compound, symmetry, measured, theory, volume per atom [Å^3/atom]
MnFeSi, P6̄2m, -, r2SCAN meta-GGA, 12.1
half-Heusler ScAuSn, -, volume = 22.04 Å³/atom (diffraction), r2SCAN meta-GGA, 22.5
Cs₂La₆Ge₅Se₇, P1, -, r2SCAN meta-GGA, 33.0
Sc5Ir3, P63/mcm, -, r2SCAN meta-GGA, 19.1
Ca₂BN₂H, P4/nmm, Ca2BN2H (Pnma): volume = 14.04 Å³/atom (diffraction), r2SCAN meta-GGA, 13.1
TaNb4C5, Immm, -, r2SCAN meta-GGA, 11.2
InSnO2, R-3m, -, r2SCAN meta-GGA, 15.8
SrCa₂O₃, Immm, -, r2SCAN meta-GGA, 14.9